First-principles data

With r2SCAN meta-GGA, we obtain for Ta2HfC (space group P63/mmc) (at 15 GPa) a lattice constant a of 3.045 angstrom, a lattice parameter c of 14.84 angstrom, a volumetric mass density of 15.40 g/cm3, an average nearest-neighbor distance of 2.376 angstrom and a mean distance between the hafnium site and the 12 closest atoms of 3.030 angstrom.

With r²SCAN+D3(BJ), we obtain for AgSe2O5 (space group C2/c) (-1.5% biaxial strain in the (001) plane) a lattice constant a of 12.13 angstrom, a b-axis lattice constant of 5.494 angstrom, a lattice parameter c of 7.517 angstrom, a volumetric mass density of 4.883 g/cm3, an average nearest-neighbor distance of 1.752 angstrom and a d_min(Se–first shell) of 1.675 angstrom.

Calculations on MgSn5O6 (space group P4mm) (+2% biaxial strain in the (001) plane) with r²SCAN+D3(BJ) yield a lattice constant a of 3.896 angstrom, a lattice parameter c of 13.95 angstrom, a volumetric mass density of 5.596 g/cm3, an average nearest-neighbor distance of 2.176 angstrom, a d_min(Mg–first shell) of 1.986 angstrom and a largest Mg–ligand distance in the first coordination shell of 1.986 angstrom.

Calculations on CsHTe (space group P2₁/m, monoclinic) (at a pressure of 0.5 GPa) with DFT (PBEsol) yield a lattice constant a of 5.011 angstrom, a b-axis lattice constant of 5.822 angstrom, a lattice parameter c of 7.730 angstrom, a volumetric mass density of 4.331 g/cm3, an average nearest-neighbor distance of 2.181 angstrom and a d_min(H–first shell) of 1.686 angstrom.

Calculations on Co₃Ga₆Ni₂Rh (space group I4/mmm, tetragonal) ((110) biaxial strain, ε = -3%) with r2SCAN meta-GGA yield a lattice constant a of 4.126 angstrom, a lattice parameter c of 16.94 angstrom, a volumetric mass density of 9.415 g/cm3, an average nearest-neighbor distance of 2.492 angstrom, a d_min(Co–first shell) of 2.488 angstrom and a largest Co–ligand distance in the first coordination shell of 2.524 angstrom.

Calculations on CCoMn₂Zn (space group P4/mmm, tetragonal) with DFT (PBEsol) yield a lattice constant a of 3.800 angstrom, a lattice parameter c of 3.706 angstrom, a volumetric mass density of 7.640 g/cm3 and an average nearest-neighbor distance of 2.032 angstrom.

With r2SCAN meta-GGA, we obtain for beta-BiNbO₄ ((010) biaxial strain, ε = +0.5%) a lattice constant a of 5.576 angstrom, a b-axis lattice constant of 7.635 angstrom, a lattice parameter c of 7.981 angstrom, a volumetric mass density of 7.336 g/cm3, an average nearest-neighbor distance of 1.978 angstrom and a d_min(O–first shell) of 1.839 angstrom. Experimentally, BiNbO4 (P-1) has a = 5.538, b = 7.618, c = 7.932 Å (single crystal, single-crystal X-ray diffraction, on the paper's own axes). Experimentally, unstrained BiNbO4 (phase not stated) has a density of 7.297 g/cm³ (from XRD lattice parameters).

Calculations on Mo3Co3Al2 (space group R32) with r2SCAN meta-GGA yield a lattice constant a of 6.957 angstrom, a lattice parameter c of 7.577 angstrom, a volumetric mass density of 8.135 g/cm3 and an average nearest-neighbor distance of 2.428 angstrom.

Calculations on Au₂BiK₄P (space group Amm2, orthorhombic) ([100] axis strained uniaxially by -2%) with HSE06 hybrid DFT yield a lattice constant a of 6.530 angstrom, a b-axis lattice constant of 10.34 angstrom, a lattice parameter c of 7.712 angstrom, a volumetric mass density of 5.043 g/cm3, an average nearest-neighbor distance of 2.955 angstrom and a d_min(K–first shell) of 3.424 angstrom.

Calculations on As₄Ni₄Y₃ (space group Immm, orthorhombic) with r2SCAN meta-GGA yield a lattice constant a of 3.951 angstrom, a b-axis lattice constant of 4.012 angstrom, a lattice parameter c of 23.70 angstrom, a volumetric mass density of 7.083 g/cm3 and an average nearest-neighbor distance of 2.487 angstrom.

Calculations on Ba₆MoO₁₂W (space group R-3, rhombohedral) with HSE06 hybrid DFT yield a lattice constant a of 10.27 angstrom, a lattice parameter c of 12.04 angstrom, a volumetric mass density of 5.877 g/cm3, an average nearest-neighbor distance of 2.143 angstrom, a d_min(Ba–first shell) of 2.632 angstrom and a largest Ba–ligand distance in the first coordination shell of 2.747 angstrom.

Calculations on Ca₃OSi (space group Pnma, orthorhombic) (at a pressure of 4.5 GPa) with HSE06 hybrid DFT yield a lattice constant a of 6.518 angstrom, a b-axis lattice constant of 9.222 angstrom, a lattice parameter c of 6.538 angstrom, a volumetric mass density of 2.777 g/cm3, an average nearest-neighbor distance of 2.464 angstrom and a d_min(Si–first shell) of 3.066 angstrom. Experimentally, Ca3OSi (Pnma) has a = 6.666, b = 9.426, c = 6.676 Å (diffraction, on the paper's own axes).

With r²SCAN+rVV10, we obtain for Hf₂Se₃Te₃Zr (space group P3m1, trigonal) a lattice constant a of 3.850 angstrom, a lattice parameter c of 19.64 angstrom, a volumetric mass density of 7.034 g/cm3 and an average nearest-neighbor distance of 2.771 angstrom.

Calculations on 15R-SZn ((0001) biaxial strain, ε = +3%) with r2SCAN meta-GGA yield a lattice constant a of 3.922 angstrom, a lattice parameter c of 45.89 angstrom, a volumetric mass density of 3.971 g/cm3, an average nearest-neighbor distance of 2.343 angstrom, a d_min(S–first shell) of 2.341 angstrom and a largest S–ligand distance in the first coordination shell of 2.376 angstrom. When unstrained SZn (15R, R3m) is measured, a = 3.82, c = 46.8 Å (hexagonal axes). When unstrained SZn (phase not stated) is measured, the density is 4100 kg/m³ (Ag-activated scintillator).

Calculations on BaSrHgSn (space group F-43m) with r2SCAN meta-GGA yield a lattice constant a of 8.255 angstrom, a volumetric mass density of 6.425 g/cm3 and an average nearest-neighbor distance of 3.575 angstrom.

With HSE06 hybrid DFT, we obtain for ClF₆K (space group R-3m, rhombohedral) a lattice constant a of 5.425 angstrom, a lattice parameter c of 14.87 angstrom, a volumetric mass density of 2.478 g/cm3, an average nearest-neighbor distance of 1.934 angstrom, a d_min(K–first shell) of 3.078 angstrom and a largest K–ligand distance in the first coordination shell of 3.078 angstrom.

With r²SCAN+D3(BJ), we obtain for Mo₃PtS₇Te (space group Pm, monoclinic) ([100] axis strained uniaxially by -2.4%) a lattice constant a of 5.514 angstrom, a b-axis lattice constant of 3.338 angstrom, a lattice parameter c of 12.79 angstrom, a volumetric mass density of 5.920 g/cm3, an average nearest-neighbor distance of 2.391 angstrom and a d_min(Te–first shell) of 2.699 angstrom.

Calculations on SrRuFeO6 (space group P-31c) (-3% biaxial strain in the (0001) plane) with HSE06 hybrid DFT yield a lattice constant a of 4.844 angstrom, a lattice parameter c of 11.17 angstrom, a volumetric mass density of 4.982 g/cm3, an average nearest-neighbor distance of 1.907 angstrom, a d_min(Ru–first shell) of 1.913 angstrom and a largest Ru–ligand distance in the first coordination shell of 1.913 angstrom.

With HSE06 hybrid DFT, we obtain for CdZn5Se4Te2 (space group P31m) (-0.8% biaxial strain in the (0001) plane) a lattice constant a of 7.178 angstrom, a lattice parameter c of 6.898 angstrom, a volumetric mass density of 5.450 g/cm3, an average nearest-neighbor distance of 2.507 angstrom, a d_min(Se–first shell) of 2.451 angstrom and a largest Se–ligand distance in the first coordination shell of 2.667 angstrom.

Calculations on Ge₃Mn₂PtSc₃ (space group Amm2, orthorhombic) (spin polarization neglected) with r2SCAN meta-GGA yield a lattice constant a of 3.588 angstrom, a lattice parameter c of 6.798 angstrom, a volumetric mass density of 7.652 g/cm3 and an average nearest-neighbor distance of 2.546 angstrom.

Calculations on GaLiSe₂ (space group Ibam, orthorhombic) with r²SCAN+D3(BJ) (remark: doubtful) yield a lattice constant a of 6.287 angstrom, a b-axis lattice constant of 9.093 angstrom and a mean distance between the lithium site and the 8 closest atoms of 2.886 angstrom.

With r2SCAN meta-GGA, we obtain for O₉Pb₃RuTiZr (space group Amm2, orthorhombic) ((100) biaxial strain, ε = +2.4%) a lattice constant a of 3.958 angstrom, a b-axis lattice constant of 5.824 angstrom, a lattice parameter c of 17.68 angstrom, a volumetric mass density of 8.195 g/cm3, an average nearest-neighbor distance of 2.047 angstrom and a d_min(Zr–first shell) of 2.023 angstrom.

Calculations on Bi2OS2 (space group P4/nmm) (-0.75% biaxial strain in the (001) plane) with HSE06+D3 yield a lattice constant a of 3.900 angstrom, a lattice parameter c of 14.05 angstrom, a volumetric mass density of 7.739 g/cm3, an average nearest-neighbor distance of 2.482 angstrom, a d_min(O–first shell) of 2.320 angstrom and a largest O–ligand distance in the first coordination shell of 2.320 angstrom. In experiments on unstrained Bi2OS2 (tetragonal layered, CeOBiS2 type, P4/nmm), a = 3.961, c = 13.802 Å (300 K, synchrotron powder XRD).

With rVV10, we obtain for urea phase IV (CH₄N₂O) (at a pressure of 0.5 GPa) (remark: doubtful) a lattice constant a of 3.717 angstrom, a b-axis lattice constant of 7.167 angstrom and a relative volume change of -3.312 %.